Computed values

[MS2] intermetallic Ru11Mo in Pmm2, no. 25: atomic volume = 13.4 Å³ per atom
[DFT-PBEsol] intermetallic Fe2MnNi2 in R-3m, no. 166 (remark: doubtful): atomic volume = 10.3 Å³ per atom
[DFT (LDA)] rocksalt common salt: atomic volume = 20.5 Å³ per atom; vs experiment: volume 22.43 Å³/atom (298 K, diffraction)
[PBE+U] Ag2ZnMn3O8 in R-3m: atomic volume = 11.8 Å³ per atom
[DFT-PBEsol] GeSi2C2Sn in P3m1, no. 156: atomic volume = 15.4 Å³ per atom
[DFT-PBEsol] tetragonal barium metatitanate in P4mm, no. 99, +0.75% (100) biaxial strain: atomic volume = 12.8 Å³ per atom; vs experiment: unstrained BaTiO3 (P4mm): volume 12.81 Å³/atom (298 K, diffraction)
[DFT (LDA)] ZrPbO2Se in P4mm, no. 99, -2% (100) biaxial strain: atomic volume = 18.4 Å³ per atom
[PET-OMAD-S (machine-learned potential)] HfNb2Si3 (hafnium niobium silicide) in Cmmm, no. 65: atomic volume = 16.0 Å³ per atom
[PET-OMAD-S (machine-learned potential)] intermetallic Ti3PtAl4 in Pm, no. 6: atomic volume = 15.3 Å³ per atom
[DFT-PBEsol] body-centered cubic aluminium: atomic volume = 16.6 Å³ per atom; vs experiment: Al (Fm-3m): volume 16.60 Å³/atom (diffraction)
[PBE+U] YCrF7 (yttrium chromium fluoride) in P21, no. 4: atomic volume = 14.5 Å³ per atom
[DFT-PBEsol] NaInTe2 (sodium indium telluride) in I4/mcm, no. 140, pressurized to 0.5 GPa: atomic volume = 29.3 Å³ per atom; vs experiment: NaInTe2 (I4/mcm) at ambient pressure: volume 31.53 Å³/atom (diffraction)
[DFT-PBEsol] W2NbGe3Si3 in I4mm, no. 107, -2% (100) biaxial strain: atomic volume = 14.1 Å³ per atom
[DFT-PBEsol] Ga2S2Te in I41md, no. 109: atomic volume = 25.5 Å³ per atom
[DFT (LDA)] GeSiC2 in P-4m2, no. 115: atomic volume = 10.9 Å³ per atom
[DFT-PBE] BiTaO4 in I41/amd: atomic volume = 16.3 Å³ per atom; vs experiment: BiTaO4 (Pnna): volume 13.72 Å³/atom (diffraction)
[MACE-MPA-0+D3(BJ) (machine-learned potential)] Mg2GaAl3O8 (magnesium gallium aluminum oxide) in Cm, no. 8: atomic volume = 10.1 Å³ per atom
[Stillinger-Weber (force field)] CdHgZnSe3 (cadmium mercury zinc selenide) in Imm2, no. 44: atomic volume = 26.1 Å³ per atom
[PET-MAD-S 1.6 (machine-learned potential)] simple cubic elemental tin: atomic volume = 28.6 Å³ per atom; vs experiment: Sn (I41/amd): volume 27.05 Å³/atom (diffraction)
[DFT-PBE] IrMoO5 (iridium molybdenum oxide) in Amm2, no. 38, -0.8% (001) biaxial strain: atomic volume = 13.1 Å³ per atom
[CHGNet 0.3.0 (machine-learned potential)] MoZrCaSrO6 in Pmmm, no. 47: atomic volume = 14.0 Å³ per atom
[DFT-r2SCAN] TiTa2Si6 in C222, -2% uniaxial strain along [010]: atomic volume = 14.1 Å³ per atom
[AM05] YInAlN3 in P3m1: atomic volume = 11.7 Å³ per atom
[CHGNet 0.3.0 (machine-learned potential)] InGa2N3 (indium gallium nitride) in I-4m2, no. 119, +1% (001) biaxial strain: atomic volume = 13.0 Å³ per atom
[CHGNet 0.3.0 (machine-learned potential)] Hf3Nb2Cr3N8 (hafnium niobium chromium nitride) in Pm, no. 6: atomic volume = 10.4 Å³ per atom
[PET-OMat-S (machine-learned potential)] Pb2AlBiO6 (lead aluminum bismuth oxide) in Fm-3m, no. 225, pressurized to 4 GPa: atomic volume = 13.0 Å³ per atom
[PET-OMat-S (machine-learned potential)] intermetallic LiRh4Au2Cd in Pmmm, no. 47: atomic volume = 15.7 Å³ per atom
[DFT-PBEsol] LiBGeO4 in I-4, no. 82: atomic volume = 10.0 Å³ per atom; vs experiment: volume 9.99 Å³/atom (diffraction)
[Stillinger-Weber (force field)] HgCdSTe in P3m1: atomic volume = 29.0 Å³ per atom
[r²SCAN+rVV10] AgCu3O2 (silver copper oxide) in R-3m, no. 166: atomic volume = 13.9 Å³ per atom
[r²SCAN+D3(BJ)] Sn2SSe3 in P-3m1, no. 164, pressurized to 1.5 GPa: atomic volume = 24.3 Å³ per atom
[PET-MAD-S 1.6 (machine-learned potential)] NaScHf2O6 (sodium scandium hafnium oxide) in Pmm2, no. 25: atomic volume = 13.6 Å³ per atom